compound; symmetry; system; theory; remark; result; expt.
ScAsS3; P21/m; -; r²SCAN+D3(BJ); -; mean distance from As to its 3 nearest neighbours 2.366 Å; -
Sn5Ge8C; Cm; -; DFT (r2SCAN); -; "lattice constant a 7.178 Å; lattice constant b 4.144 Å; lattice constant c 23.89 Å"; -
Co2Ge (dicobalt germanide); P4/nmm; (001) face, 17.5 Å thick layer; hybrid DFT (HSE06); -; "density of states within about 0.2 eV of the Fermi level 0.259 states/eV per atom; spin polarisation near the Fermi level 10.40 %; largest spin moment on one atom 2.121 μB"; -
ordered AmAs0.5P0.5; P4/mmm; -; hybrid DFT (HSE06); -; "density of states within about 0.4 eV of the Fermi level 0.565 states/eV per atom; spin polarisation near the Fermi level 91.61 %; largest spin moment on one atom 6.014 μB"; -
Zn13Fe2S6Se9; P1; far pair; DFT (r2SCAN); doubtful: the reference from which the result counts may be unsound; interaction energy of the pair (negative for attraction) -0.019 eV; -
ordered Ti5Ge1.5Si1.5; Amm2; Ga incorporated on the Si sublattice (Ga_Si) (site 2 of 2), 1 out of 6; DFT (r2SCAN); -; "lattice constant a 5.169 Å; lattice constant b 13.00 Å; lattice constant c 7.505 Å; mean distance from the doped site to its 11 nearest neighbours 2.760 Å; change in volume per atom 0.534 %"; -
NbNi3; P63/mmc; -; r²SCAN+rVV10; -; volume 11.9 Å³ per atom; NbNi3 (Pmmn): volume = 12.44 Å³/atom (diffraction)
black zinc diphosphide; -; Pb incorporated on the Zn sublattice (Pb_Zn) (site 1 of 2), 1 out of 16; hybrid DFT (HSE06); -; calculated gap between filled and empty levels 0.769 eV; -
ordered Hf0.5Zr0.5O; P321; -; DFT-PBEsol; -; "longitudinal speed of sound in a polycrystal 6.250 km/s; transverse speed of sound in a polycrystal 3.591 km/s; elastic Debye temperature 512.7 K"; -
Heusler TiCu2Al; -; Ge incorporated on the Al sublattice (Ge_Al), 1 out of 8; DFT (LDA); doubtful: it includes the strain energy of another functional's geometry; substitution energy 0.71 eV; -
MgScIrPt; P4mm; neutral Ir vacancy, 32-atom cell; DFT-PBEsol; -; density of states within about 0.4 eV of the Fermi level 0.305 states/eV per atom; -
WGe2 (tungsten digermanide); P6222; -; MS0; -; density of states within about 0.4 eV of the Fermi level 0.290 states/eV per atom; -
Zr6PS9Te2; -; ultrathin sheet, two solute atoms far from each other; hybrid DFT (HSE06); doubtful: it includes the strain energy of another functional's geometry; interaction energy of the pair (negative for attraction) -1.068 eV; -
Sr2Sc2O5; C2/m; neutral vacancy on the O sublattice (V_O) (3-fold site), 36-atom simulation cell, with respect to the elemental phases; r²SCAN+D3(BJ)-ATM; -; formation energy 6.99 eV; -
PtAuAg2; R-3m; (11-20) face, 7.0 Å thick layer; TM; doubtful: it includes the strain energy of another functional's geometry; surface energy 1.68 J/m²; -
Co6Ni3Cu; Amm2; (110) surface, 7.6 Å film; DFT-PBEsol; -; "density of states within about 0.2 eV of the Fermi level 1.139 states/eV per atom; spin polarisation near the Fermi level -66.87 %; largest spin moment on one atom 1.908 μB"; -
MnNb2Ge; Ama2; -; PET-OMat-S (machine-learned potential); -; "shear modulus (Hill average) 74.34 GPa; Young's modulus (Hill average) 195.2 GPa; highest zone-centre vibration of the computed cell 310.7 cm⁻¹; energy of mixing from Mn3Ge and Nb3Ge in the Pm-3n structure 27.04 meV/atom; Poisson's ratio (Hill average) 0.313; longitudinal speed of sound in a polycrystal 5.702 km/s"; -
Zr4V2C3N3; P3m1; neutral C vacancy (site 2 of 3), 36-atom cell; AM05; -; "density of states within about 0.4 eV of the Fermi level 0.524 states/eV per atom; spin polarisation near the Fermi level 16.30 %; net spin moment of the cell 2.508 μB; largest spin moment on one atom 0.828 μB"; -
CaRh2GeP; I4mm; neutral vacancy on the Ca sublattice (V_Ca), 25-atom simulation cell, with respect to the elemental phases; vdW-DF-cx; doubtful: it includes the strain energy of another functional's geometry; formation energy 3.26 eV; -
AgC4NH3I; P-1; Ga incorporated on the C sublattice (Ga_C) (site 3 of 4), 1 out of 16; HSE06+D3(BJ); doubtful; calculated widest gap near the Fermi level 1.288 eV; undoped AgC4NH3I (P-1): optical gap = 2.92 eV (powder, diffuse reflectance)
AgCu3Au4Sn4; C2/m; (010) face, 19.6 Å thick layer; r²SCAN+D3(BJ)-ATM; -; work function 4.65 eV; -
Hf2SeTe3; Pm; -; r²SCAN+D3(BJ); -; density of states within about 0.2 eV of the Fermi level 0.105 states/eV per atom; -
MoCoGe4; Pmc21; (010) face, 16.1 Å thick layer; HISS; doubtful: the cells may differ in a second way, such as a distortion that only some of them made, so their differences needn't come from the stated change; work function 4.40 eV; -
SrCuAsF; P4/nmm; -; PET-MAD-S 1.6 (machine-learned potential); without LO-TO splitting; highest zone-center phonon 314 cm⁻¹; -
SrLa3Zn2; P4/mmm; -; DFT-PBEsol; -; "density of states within about 0.2 eV of the Fermi level 1.248 states/eV per atom; shear modulus (Hill average) 18.71 GPa; Young's modulus (Hill average) 46.89 GPa; elastic constant C11 57.30 GPa; elastic constant C12 23.90 GPa; elastic constant C13 21.90 GPa"; -
WCo; P63/mmc; -; DFT (LDA); -; density of states within about 0.4 eV of the Fermi level 0.950 states/eV per atom; -
MgSc2InN; P4/mmm; neutral H at an interstitial site (H_i), 30 atoms/cell; DFT (r2SCAN); -; largest shift of a host atom 0.116 Å; -
TiW4; I4/m; (110) face, 10.0 Å thick layer; mBEEF; doubtful: it includes the strain energy of another functional's geometry; surface energy 3.87 J/m²; -
La2PdGa; P4/mmm; (110) surface, 5.1 Å film; DFT (LDA); -; work function 2.83 eV; -
NiSe (nickel monoselenide); R-3m; -; DFT (r2SCAN); -; calculated band gap 0.00 eV; -
Pd6Se7Cl; Pm; close pair; vdW-DF3-opt2; -; density of states within about 0.4 eV of the Fermi level 0.589 states/eV per atom; -
V6IrAu; Pm-3; -; DFT (LDA); -; density of states within about 0.4 eV of the Fermi level 1.116 states/eV per atom; -